Computed values

Compound, Symmetry, Case, Method, Result, experiment
wurtzite InAs, -, -, PBE0-1/3, calculated lowest direct bandgap 1.464 eV, "InAs (wurtzite, P63mc): band gap = 0.44 eV (nanostructure, 300 K, polarized photocurrent spectroscopy)"
BSeF, "P3m1, trigonal", -, HSE06+D3(BJ), calculated lowest direct bandgap 5.136 eV, -
Cd2Hg2ZnSe5, R3m, +2.4% biaxial strain in the (10-10) plane, HSE06 hybrid DFT, calculated lowest direct bandgap 0.441 eV; strain energy E_s 7.868 meV per atom; mean biaxial stress (tension positive) 1.878 GPa, -
LuLiRb2F6, "Fm-3m, cubic", on the lattice of Rb2LiScF6, DFT (PBEsol), calculated lowest direct bandgap 6.460 eV, -